Calculated properties

Mo2Nb2TaW6 (space group Cm, no. 8)
functional: r2SCAN
lattice constant a: 16.31 Å
lattice constant b: 3.188 Å
lattice constant c: 7.163 Å
density: 15.37 g/cm³
mean distance to the nearest neighbour: 2.745 Å
β of the conventional cell: 105.4 °

FeO6RuSr (space group P-31c, no. 163), (0001) biaxial strain, ε = -1.5%
functional: HSE06
lattice constant a: 4.919 Å
lattice constant c: 11.01 Å
density: 4.902 g/cm³
mean distance to the nearest neighbour: 1.916 Å
shortest distance from Ru to its first shell of neighbours: 1.921 Å
longest distance from Ru to its first shell of neighbours: 1.921 Å

O6SnSrZr2 (space group R3, no. 146), under an applied pressure of 4 GPa
functional: HSE06
lattice constant a: 5.691 Å
lattice constant c: 15.16 Å
density: 5.678 g/cm³
mean distance to the nearest neighbour: 2.117 Å
shortest distance from Sn to its first shell of neighbours: 2.319 Å
longest distance from Sn to its first shell of neighbours: 2.319 Å

C14H14Cl2N2OZn (space group P-1), at 1 GPa
functional: r2SCAN+D3(BJ)
lattice constant a: 7.324 Å
lattice constant b: 8.897 Å
lattice constant c: 10.40 Å
density: 1.797 g/cm³
mean distance to the nearest neighbour: 1.232 Å
shortest distance from O to its first shell of neighbours: 1.328 Å
lab value: C14H14Cl2N2OZn (P-1): a = 7.981, b = 16.462, c = 19.508 Å (single crystal, 293 K, single-crystal X-ray diffraction, on the paper's own axes)